With DFT (PBEsol), we obtain for CsRb2KH4 (space group Cmmm) (remark: without LO-TO splitting) a highest optical phonon frequency at Γ of 731 cm-1.
With r2SCAN+D3(BJ)-ATM, we obtain for NiAs-type MgTe (space group P6_3/mmc) (+1.5% biaxial strain in the (0001) plane, other dimensions held) (remark: without LO-TO splitting) a highest optical phonon frequency at Γ of 306 cm-1.
Calculations on CdLaAuGa (space group F-43m) with PET-OMat-S (machine-learned potential) (remark: without LO-TO splitting) yield a highest optical phonon frequency at Γ of 134 cm-1.
Experiment gives unstrained GaTe (C2/m) a highest zone-centre phonon of 284 cm⁻¹ (Raman scattering). Calculations on monoclinic GaTe (space group C2/m) (+1.5% uniaxial strain along [010]) with r2SCAN+D3(BJ) (remark: without LO-TO splitting) yield a highest optical phonon frequency at Γ of 284 cm-1.
Calculations on C54 TiSi2 (space group Fddd) (+1.2% uniaxial strain along [100]) with DFT (PBEsol) (remark: without LO-TO splitting) yield a highest optical phonon frequency at Γ of 437 cm-1.
With r2SCAN+D3(BJ)-ATM, we obtain for CaMgO2 (space group Pmmn) (+2.4% biaxial strain in the (001) plane, other dimensions held) (remark: without LO-TO splitting) a highest optical phonon frequency at Γ of 530 cm-1.
With SevenNet-l3i5 (machine-learned potential), we obtain for ZnSc2O (space group R3m) (on the lattice of MgSc2O) (remark: without LO-TO splitting) a highest optical phonon frequency at Γ of 479 cm-1.
Calculations on B2Al4AsSb5 (space group P3m1) with PET-OMat-S (machine-learned potential) (remark: without LO-TO splitting) yield a highest optical phonon frequency at Γ of 532 cm-1.
Calculations on Ga2ZnGeO6 (space group R3) with HISS+SOC (remark: without LO-TO splitting) yield a highest optical phonon frequency at Γ of 751 cm-1.
In the lab, AgInTe2 (I-42d) at ambient pressure shows a highest zone-centre phonon of 168 cm⁻¹ (far-infrared reflectivity). With PET-MAD-S 1.6 (machine-learned potential), we obtain for chalcopyrite AgInTe2 (at 1.5 GPa) (remark: without LO-TO splitting) a highest optical phonon frequency at Γ of 169 cm-1.
With MACE-MPA-0+D3(BJ) (machine-learned potential), we obtain for Cs2TlVSe4 (space group I-42m) (-2.25% uniaxial strain along [110]) (remark: without LO-TO splitting) a highest optical phonon frequency at Γ of 362 cm-1.
With MACE-MPA-0 (machine-learned potential), we obtain for Nb2Ni3 (space group Immm) (remark: without LO-TO splitting) a highest optical phonon frequency at Γ of 201 cm-1.
Calculations on HgZn2SSe2 (space group P3m1) with PET-MAD-S 1.6 (machine-learned potential) (remark: without LO-TO splitting) yield a highest optical phonon frequency at Γ of 299 cm-1.
Calculations on PtNiCuAl3 (space group P4mm) with MACE-MPA-0 (machine-learned potential) (remark: without LO-TO splitting) yield a highest optical phonon frequency at Γ of 329 cm-1.
Calculations on VMoSSe3 (space group P3m1) (on the lattice of TaMoSSe3) with r2SCAN+D3(BJ) (remark: without LO-TO splitting) yield a highest optical phonon frequency at Γ of 424 cm-1.
Calculations on Au2CdSnTe4 (space group I-42m) with r2SCAN meta-GGA (remark: without LO-TO splitting) yield a highest optical phonon frequency at Γ of 174 cm-1.